formula	space group	method	calculated lowest direct band-gap energy E$_{dir}$ [eV]	observed
CuAu-ordered In$_{0.5}$Ga$_{0.5}$P	P-4m2	HSE	1.884	In0.5Ga0.5P (alloy, F-43m): band gap 1.9 eV (295 K)